Calculated properties

Sc₂S₂Se (I4̄m2, no. 119) by HSEsol => theoretical E_g^dir 1.302 eV
TlGaSe2, sheet by DFT (PBEsol) => theoretical E_g^dir 0.818 eV
La4Zr3O12 (R-3), +1% biaxial strain in the (0001) plane by DFT (PBEsol) => theoretical E_g^dir 3.722 eV
cubic perovskite SrTiO₃, lattice fixed to that of BaTiO₃ by GW (G0W0 from PBE) => theoretical E_g^dir 3.480 eV; vs lab value: unstrained SrTiO3 (Pm-3m): smallest direct gap 3.74 eV (photoelectrolysis quantum efficiency)
ordered ZnS₀.₈Te₀.₂ (I4̄m2, no. 119), +1.5% (001) biaxial strain by HSE06 hybrid DFT => theoretical E_g^dir 2.352 eV
cubic CsPbBr₃, strained +3.6% in shear between [110] and [001] by PBE+D3 => theoretical E_g^dir 1.723 eV
In₂Ga₂AlP₅ (indium gallium aluminum phosphide) (Cm, no. 8) by DFT (PBEsol) => theoretical E_g^dir 1.353 eV
rutile TiO₂, at p = 7.5 GPa by HSEsol => theoretical E_g^dir 3.260 eV; vs lab value: TiO2 (rutile, P42/mnm) at ambient pressure: smallest direct gap 3.2 eV
Tl2SnGeCl6 (Pm) by PBE0@PBE => theoretical E_g^dir 4.510 eV
γ-Bi₂Sn₂O₇, at p = 4.5 GPa by DFT (PBE) => theoretical E_g^dir 3.013 eV
In3P2As (P3m1) by HSE06@PBE => theoretical E_g^dir 0.891 eV
ordered Mg₀.₅Zn₀.₅O (P4/mmm, no. 123), uniaxial strain ∥ [100]: -4.5%, transverse dimensions constant by rSCAN => theoretical E_g^dir 3.891 eV; vs lab value: Mg0.5Zn0.5O (alloy, P63mc): band gap 4.5 eV (film)
SnO₂ (tin oxide) (P3₁21, no. 152), +0.5% (101̄0) biaxial strain by DFT (PBE) => theoretical E_g^dir 1.932 eV; vs lab value: unstrained SnO2 (rutile, P42/mnm): band gap 3.6 eV (single crystal)
tetragonal PbTiO3 (P4mm) by HSE06 hybrid DFT => theoretical E_g^dir 3.928 eV
La2ScAlO6 (P4/mmm), at 4.5 GPa by DFT (PBEsol) => theoretical E_g^dir 2.843 eV
trigonal Te (P3121) by TPSS (remark: doubtful: the gap is so narrow that the bands may be crossed or inverted) => theoretical E_g^dir 0.161 eV; vs lab value: band gap 0.33 eV
corundum-type In₂O₃ by LAK => theoretical E_g^dir 1.881 eV; vs lab value: In2O3 (Ia-3): band gap 2.93 eV (single crystal, photoelectron spectroscopy)
ordered Mg₀.₅Hg₀.₅Cl₂ (P4̄m2, no. 115), at p = 4 GPa by B3LYP => theoretical E_g^dir 4.027 eV
GeBi₂Se₂Te₂ (Imm2, no. 44) by mBJ (remark: doubtful: the gap is so narrow that the bands may be crossed or inverted) => theoretical E_g^dir 0.078 eV
SiGeP₂O (P2₁, no. 4) by DFT (PBEsol) => theoretical E_g^dir 1.185 eV
Sb₂Te₃, isolated sheet, ε_biax = +1% in plane by DFT (PBE) => theoretical E_g^dir 0.940 eV
ordered Mg₀.₇₅Zn₀.₂₅O (Pm3̄m, no. 221) by HSE06 hybrid DFT => theoretical E_g^dir 4.939 eV
ordered In₀.₇₅Ga₀.₂₅N (P3m1, no. 156) by DFT (PBEsol) (remark: doubtful: the gap is so narrow that the bands may be crossed or inverted) => theoretical E_g^dir 0.047 eV
ordered ZnS₀.₅Te₀.₅ (P3m1, no. 156), strained +2.25% in shear between [11̄00] and [112̄0] by DFT-LDA => theoretical E_g^dir 0.322 eV
ScTlS₂ (scandium thallium sulfide) (P6₃/mmc, no. 194), -1% (101̄0) biaxial strain by DFT-LDA => theoretical E_g^dir 1.339 eV
Sr₂ZrTiO₆ (strontium zirconium titanium oxide) (P4mm, no. 99), lattice fixed to that of Ba₂ZrTiO₆ by DFT (PBE) => theoretical E_g^dir 2.534 eV
InGa₃Te₂Se₂ (P3m1, no. 156), -2.4% (0001) biaxial strain by vdW-DF-cx => theoretical E_g^dir 0.765 eV
Ge4S2SeTe (Cm), +3% uniaxial strain along [001] by GW (G0W0 from PBE) => theoretical E_g^dir 0.434 eV
ordered GaSe₀.₅S₀.₅ (P6₃mc, no. 186) by GW (G0W0 from PBE) => theoretical E_g^dir 2.115 eV
BaSrTiHfO₆ (I4̄, no. 82), +1% (110) biaxial strain by SCAN => theoretical E_g^dir 2.964 eV
LuOI (P4/nmm, no. 129) by HSE06 hybrid DFT => theoretical E_g^dir 4.443 eV
Ba₃ZrTi₂O₉ (barium zirconium titanium oxide) (P3̄m1, no. 164) by HSE06 hybrid DFT => theoretical E_g^dir 3.807 eV